DFT results

Task: estimate the r2SCAN result for CrS in P4_2/mmc.
Answer: calculated minimum direct band gap 1.48 eV

Q: What does HSE06 give for TiBaLi2O4 in Ama2?
A: The calculated minimum direct band gap is 6.14 eV.

Task: estimate the HSE06 result for CuAgCl4 in P-1.
Answer: calculated minimum direct band gap 1.60 eV

Q: What does HSE06 give for BAs in P6_3mc?
A: The calculated minimum direct band gap is 3.24 eV.
When BAs (zinc blende, F-43m) is measured, the smallest direct gap is 4.12 eV (300 K, spectroscopic ellipsometry).

Task: estimate the HSE06 result for PaLuO4 in C2/m.
Answer: calculated minimum direct band gap 4.70 eV

Task: estimate the r2SCAN+U result for NbCo3Li2O8 in P6_3mc.
Answer: calculated minimum direct band gap 2.34 eV

Task: estimate the r2SCAN result for La2OC2N4 in C2/c.
Answer: calculated minimum direct band gap 3.88 eV

Task: estimate the r2SCAN result for Au2CsAs in Imma.
Answer: calculated minimum direct band gap 1.59 eV